Calculated properties

According to DFT (LDA), Cs$_2$CdGe$_3$S$_8$ in P2$_1$2$_1$2$_1$ has a formation energy of -0.7 eV/atom. According to hybrid DFT (HSE06), RbPb$_2$Br$_5$ in I4/mcm (on the r2SCAN+rVV10 structure) has a calculated least direct gap of 3.96 eV. Experimentally, it has an optical gap of 3.51 eV (tetragonal layered, powder, optical absorption spectroscopy). At the HSEsol level, α-As$_2$Te$_3$ in C2/m shows an elastic constant C33 of 48.2 GPa, an elastic constant C44 of 40.8 GPa and an elastic constant C66 of 13.1 GPa. According to revPBE+D3, RhPb in P6/mmm has a formation energy of 0.0 eV/atom. Measurements on it find a formation enthalpy of -33 kJ/mol (high-temperature direct synthesis calorimetry).